Simulation summary

Compound	Space group	System	experiment	Method	Remark	Calculated energy gap [eV]
NiGaO3	-	(001) film, about 9 Å thick ({0001} on the underlying hexagonal axes)	-	r2SCAN meta-GGA	-	0.71
Ti4NbGa3	I4/mcm	(101) surface, 11.2 Å film	-	HSE06 hybrid DFT	-	0.00
aluminum niobate (AlNbO4)	I41md	-	-	HSE06 hybrid DFT	-	3.76
RuCoAl2	Cmmm	-	-	AM05	-	0.00
Ru4V3Sc	P4/mmm	-	-	HSE06 hybrid DFT	-	0.00
Cs2AsPS6	Imm2	-	-	HSE06 hybrid DFT	-	2.70
Hf4GePN2(11-20) slab	P-6m2	6.6 Å thick	-	v2-sregTM	-	0.00
Nb8Ge	Fmmm	(100) surface, 9.2 Å film	-	HSE06 hybrid DFT	-	0.00
AgPt5Mg6	-	(001)-oriented film, ~14 Å slab cut parallel to {101} of the tetragonal parent structure, with In occupying the outermost Mg sites	-	HSE06 hybrid DFT	-	0.00
Al3PdCa2	P63/mmc	-	-	HSE06 hybrid DFT	-	0.00
TiW2SiC4(11-20) slab	P3m1	8.0 Å thick	-	HSE06 hybrid DFT	-	0.33
Sn5Se5S	C2/m	-	-	r2SCAN meta-GGA	-	0.00
indium monotelluride (InTe)	C2/m	-	InTe (tetragonal TlSe-type, I4/mcm): band gap 0.4 eV (77 K, scanning tunnelling spectroscopy)	sX-LDA	-	0.56
ScTaCo2Bi2	Pmn21	-	-	HSE06 hybrid DFT	-	1.06
B2 RuV(110) slab	Pm-3m	10.5 Å thick	bulk RuV (CsCl type, Pm-3m): band gap 0 eV (a metal, no gap)	HSE06 hybrid DFT	-	0.00
Pd4Te(110) slab	P-421c	15.2 Å thick	-	r2SCAN+SOC	-	0.00
PtCo2Fe	-	(100)-oriented film, about 7 Å thick, with manganese in place of the outermost iron	-	HSE06 hybrid DFT	-	0.00
InCo2Nb2	P4/mbm	-	-	HISS	-	0.00
MgZnGa	C2/m	(100) surface, 11.3 Å film	-	HSE06 hybrid DFT	-	0.00
Ga2InTeSe2	Cm	2D sheet, 2L	-	HSE12s	-	1.84
CaLa5Au6	Immm	(001) surface, 15.7 Å film	-	optB88-vdW	-	0.00
PtTeCl2	P-1	2D sheet, 2L	-	rev-vdW-DF2	-	1.32
Sc2MgB6	P6/mmm	-	-	WC	-	0.00
Zn4Pd3Mg2(010) slab	C2/m	3.9 Å thick	-	MS-PBEl	-	0.00
diyttrium carbide electride	R-3m	-	band gap 0 eV (metallic, no gap)	optB86b-vdW	-	0.00
In4ZnBa(110) slab	Cmcm	4.5 Å thick	-	HSE06 hybrid DFT	-	0.00
chromium diphosphide (CrP2)	-	(100)-oriented film, about 7 Å thick, with tungsten in place of the outermost chromium	-	r2SCAN meta-GGA	-	0.00
LaCoC2	Amm2	(110) surface, 11.8 Å film	-	DFT-LDA	doubtful: the gap is so narrow that the bands may be crossed or inverted	0.08
Zn2CdS2Te(11-20) slab	P3m1	4.1 Å thick	-	WC	-	2.68
Ag3CoTi4	P4/mmm	-	-	r2SCAN meta-GGA	-	0.00
GaCuPdIr(110) slab	F-43m	4.2 Å thick	-	HISS	-	0.00
NiCo3Ru2(11-20) slab	P3m1	6.5 Å thick	-	HSEsol	-	0.00